{"compound": "SnNaBr3", "space_group": "Cmc21", "system": "atomically thin sheet, thickness of 2 layers", "method": "hybrid DFT (HSE06)", "theoretical minimum direct band gap [eV]": 3.239}
{"compound": "InCu2LaO4 (11-20) surface", "space_group": "P-3m1", "system": "d_slab = 7.2 Å", "method": "r²SCAN+rVV10", "surface formation energy [J/m²]": 0.76}
{"compound": "Ca5Au2", "space_group": "C2/c", "method": "hybrid DFT (HSE06)", "theoretical band gap Eg [eV]": 0.00}
{"compound": "CrMgO3", "space_group": "R-3", "method": "DFT (r2SCAN)", "near-Fermi-level density of states (DOS, window half-width ≈ 0.4 eV) [states/eV per atom]": 0.450, "spin polarization around the Fermi energy [%]": 100, "maximum site-projected spin moment [μB]": 1.886}
{"compound": "Au2Zn2In", "space_group": "P4/mbm", "system": "neutral Au-on-In antisite, 30-atom cell, from the pure elements", "method": "DFT (PBEsol)", "formation energy E_f [eV]": -0.11}
{"compound": "GaInPt", "space_group": "F-43m", "method": "PET-OMat-S (machine-learned potential)", "ΔE_mix vs. Fm-3m PtIn2 and Fm-3m PtGa2 [meV/atom]": 52.95}
{"compound": "Ag3AsO4", "space_group": "P-1", "experimental value": "Ag3AsO4 (P-43n): band gap 1.6 eV (powder)", "method": "evGW@r²SCAN", "theoretical widest gap in the density of states around EF [eV]": 1.712, "theoretical gap between the highest occupied and lowest unoccupied levels [eV]": 1.712}
{"compound": "Hf4SSe7", "space_group": "Pm", "system": "neutral Hf interstitial, 24-atom cell, from the pure elements", "method": "rVV10", "remark": "doubtful", "formation energy E_f [eV]": -0.75}
{"compound": "HfRuPtSi2", "space_group": "I-4m2", "system": "(100) surface, 7.9 Å film", "method": "DFT (r2SCAN)", "surface formation energy [J/m²]": 2.23}
{"compound": "MnCu4Se4", "space_group": "I-42m", "method": "PET-OMat-S (machine-learned potential)", "elastic stiffness coefficient c44 [GPa]": 25.26, "Poisson's ratio (Hill)": 0.342, "isotropic aggregate VP [km s⁻¹]": 3.945, "vt (polycrystal) [km s⁻¹]": 1.932, "θD^el [K]": 238.9}
{"compound": "FeIr4Al3", "space_group": "P4/mmm", "method": "HSEsol", "near-Fermi-level density of states (DOS, window half-width ≈ 0.4 eV) [states/eV per atom]": 0.298, "spin polarization around the Fermi energy [%]": -17.25, "maximum site-projected spin moment [μB]": 3.716}
{"compound": "vacancy-ordered double perovskite PdRb2Br6 (110) surface", "system": "d_slab = 10.9 Å", "method": "DFT (r2SCAN)", "surface formation energy [J/m²]": 0.13}